formula  symmetry  system  theory  remark  volume per atom [Å³ per atom]  expt.
CaTl2I4  C2/m, no. 12  3 GPa  PBEsol  -  33.5  -
Cs2KOI  P4/mmm, no. 123  -  r2SCAN+D4  -  37.1  -
HfS3  P2_1/m, no. 11  [010] axis strained uniaxially by +1.5%  rVV10  -  21.2  -
BaCaGa4O8  Imm2  at 10 GPa  PET-OMAD-S (machine-learned potential)  -  12.6  BaCaGa4O8 (Imm2) at ambient pressure: volume 14.01 Å³/atom (293 K, diffraction)
Fr5HF4  I4/m, no. 87  -  mBEEF  -  31.3  -
Sr3SSe2  P-3m1  +0.5% uniaxial strain along [1-100]  r²SCAN  -  29.8  -
Hg3GeSe4  C2  -  optPBE-vdW  doubtful: it relaxed to a cell whose proportions differ from the given one's by over 8%  30.8  -
MgVI4  R-3m  +3.6% uniaxial strain along [11-20]  PET-OMat-S+D3(BJ) (machine-learned potential)  -  32.7  -
LaInCu2O4  P2/m, no. 10  -  r²SCAN  -  15.9  -
LiGaSe2  P3m1, no. 156  -  LDA  -  22.2  LiGaSe2 (Pna21): volume 22.98 Å³/atom (diffraction)
Ga2Al3P3As2  Imm2, no. 44  -  TM  -  21.1  -
BaMg5P4  P-3m1, no. 164  [1-100] axis strained uniaxially by +2.25%  PBEsol  -  22.0  -